DFT results

r²SCAN predicts that SnGe5S2Te4 [Cm] has a lattice constant a of 18.93 Å, a lattice constant b of 4.102 Å, a lattice constant c of 8.742 Å, a density of 5.454 g/cm³, a mean distance to the nearest neighbour of 2.689 Å and a β of the conventional cell of 108.6 °.
r²SCAN predicts that wolframite-type GaTaO$_4$ [#13] (-0.5% uniaxial strain along [100]) has a lattice constant a of 4.571 Å, a lattice constant b of 5.586 Å, a lattice constant c of 4.974 Å, a density of 8.228 g/cm³, a mean distance to the nearest neighbour of 1.925 Å and a shortest distance from Ga to its first shell of neighbours of 1.951 Å. Measurements on GaTaO4 (P2/c) find a = 4.592, b = 5.569, c = 4.965 Å (powder, Rietveld refinement, on the paper's own axes).